Task: estimate the DFT-PBEsol result for Ca3AlN3 (P4/mmm, No. 123).
Answer: density of electronic states g(E) within roughly 0.2 eV on either side of the Fermi level 0.373 states/eV per atom, G_H 43.38 GPa, E_Hill 110.1 GPa, elastic stiffness constant C11 145.0 GPa, elastic stiffness constant C12 37.46 GPa and elastic stiffness constant C13 50.51 GPa

Q: What does DFT-r2SCAN give for Mg4IrAgSn2 (P-6m2, No. 187)?
A: The density of electronic states g(E) within roughly 0.2 eV on either side of the Fermi level is 0.217 states/eV per atom.

Task: estimate the PBEsol+D3 result for Te2P2Se (R-3m, No. 166).
Answer: enthalpy of formation 0.05 eV atom⁻¹

Task: estimate the DFT-r2SCAN result for K3Au2I (P4/mmm, No. 123).
Answer: volume 33.6 Å3/atom

Task: estimate the rVV10 result for In2CdF4 (I4/mmm, No. 139).
Answer: effective mass of electrons 0.31 m₀

Q: What does DFT-HSE06 give for CuGaSe2 (R-3m)?
A: The enthalpy of formation is -0.38 eV atom⁻¹.
In the lab, CuGaSe2 (I-42d) shows a formation enthalpy of -316.6 kJ/mol.

Q: What does DFT-PBEsol give for Mg2AsP7 (P1, No. 1) (-2% biaxial strain in the (001) plane)?
A: The calculated smallest direct gap is 0.406 eV.

Q: What does MACE-MPA-0 (machine-learned potential) give for NiW3B4 (Cm, No. 8) (+1.8% shear strain between [100] and [010])?
A: The elastic strain energy is 1.499 meV atom⁻¹ and the τ is 2.698 GPa.

Task: estimate the DFT-HSE06 result for Fr2Ag3Cl5 (C2/m, No. 12).
Answer: calculated smallest direct gap 3.729 eV

Q: What does DFT-r2SCAN give for ScAsO4 (I41/a, No. 88)?
A: The m_h* (harmonic average over directions) is 1.696 m₀ and the highest zone-center phonon frequency of the computed cell is 817.1 cm⁻¹.

Q: What does EAM (force field) give for CoNi7 (Fm-3m, No. 225)?
A: The v_L (polycrystal) is 5.702 km/s, the transverse sound velocity v_t of the polycrystalline aggregate is 3.043 km/s and the θ_D^el is 456.0 K.

Q: What does SevenNet-0 (machine-learned potential) give for Zn2BiSbO6 (R-3, No. 148)?
A: The enthalpy of formation is -1.40 eV atom⁻¹.

Task: estimate the DFT-PBEsol result for Zr2RuZn (P4/mmm).
Answer: in-plane ρλ product 20.82 10⁻¹⁶ Ω m², out-of-plane (c-axis) ρλ product 17.60 10⁻¹⁶ Ω m², isotropic Poisson ratio (VRH) 0.335, v_L (polycrystal) 5.172 km/s, transverse sound velocity v_t of the polycrystalline aggregate 2.579 km/s and θ_D^el 332.5 K

Q: What does r2SCAN+SOC give for Ti4AuAg (P4/mmm, No. 123)?
A: The enthalpy of formation is -0.23 eV atom⁻¹.

Task: estimate the AM05 result for B2 CoGa (Pm-3m, No. 221) (+6.75% shear strain between [001] and [110]).
Answer: lowest ω_opt(Γ) (< 0 if imaginary) 208.2 cm⁻¹

Q: What does PET-MAD-S 1.6 (machine-learned potential) give for NaIn2ClBr2 (I4/mmm, No. 139) (remark: doubtful: the cell is unstable against strain in DFT)?
A: The elastic stiffness constant C11 is 26.03 GPa, the elastic stiffness constant C12 is 17.87 GPa, the elastic stiffness constant C13 is 7.06 GPa, the elastic stiffness constant C33 is 20.55 GPa and the elastic stiffness constant C44 is -4.66 GPa.

Task: estimate the M06 result for In2GaAlP4 (Cm).
Answer: calculated smallest direct gap 2.245 eV

Task: estimate the DFT-r2SCAN result for GaAl3N4 (P-43m, No. 215) (at 10 GPa).
Answer: calculated E_g 4.05 eV
Measurements on Al0.75Ga0.25N (alloy, wurtzite, P63mc) find a band gap of 5.25 eV (film, 300 K, deep-UV photoluminescence).

Q: What does LC-ωPBE give for SnGe3Se3Te (Pm, No. 6) (-2.4% biaxial strain in the (001) plane, other dimensions held)?
A: The calculated smallest direct gap is 4.346 eV.

Q: What does DFT-r2SCAN give for BTaO4 (F-43m, No. 216)?
A: The ε_s is 4.8.

Task: estimate the mBEEF result for Ta2Mn (I4/mmm, No. 139).
Answer: volume 15.1 Å3/atom

Task: estimate the DFT-r2SCAN result for wurtzite MgTe (+1.5% biaxial strain in the (0001) plane).
Answer: volume 34.3 Å3/atom
In the lab, unstrained MgTe (P63mc) shows a volume of 33.00 Å³/atom (diffraction).

Q: What does DFT-r2SCAN give for CsCuC2 (P42/mmc) (+1.5% uniaxial strain along [110], other dimensions held)?
A: The elastic strain energy is 1.501 meV atom⁻¹ and the tension-positive uniaxial stress is 1.133 GPa.

Task: estimate the MS2 result for RhAl3 (P4/nmm, No. 129).
Answer: density of electronic states g(E) within roughly 0.2 eV on either side of the Fermi level 0.416 states/eV per atom

Q: What does DFT-r2SCAN give for δ′-NbN (P63/mmc, No. 194) (at 2.5 GPa)?
A: The volume is 10.6 Å3/atom.
Experimentally, NbN (P63/mmc) at ambient pressure has a volume of 10.55 Å³/atom (diffraction).

Task: estimate the optB86b-vdW result for Y2LuAlO (P4/mmm, No. 123).
Answer: density of electronic states g(E) within roughly 0.2 eV on either side of the Fermi level 0.597 states/eV per atom

Task: estimate the AM05 result for Na2HgBr4 (Cmmm).
Answer: effective mass of electrons 0.41 m₀

Q: What does PET-OMat-S (machine-learned potential) give for Hf2CuIn (P4/mmm, No. 123)?
A: The volume is 19.2 Å3/atom.

Q: What does SCAN give for SnSi5 (P3m1, No. 156) (-1.5% biaxial strain in the (0001) plane) (remark: doubtful: the gap is so narrow that the bands may be crossed or inverted)?
A: The calculated smallest direct gap is 0.874 eV.

Task: estimate the BEEF-vdW result for CdCu2O3 (Pmmn).
Answer: enthalpy of formation -0.73 eV atom⁻¹

Q: What does DFT-HSE06 give for YInGaAlN4 (Pm, No. 6)?
A: The calculated E_g is 2.31 eV.

Task: estimate the DFT-PBEsol result for ScGaIn2S6 (Pm).
Answer: enthalpy of formation -0.91 eV atom⁻¹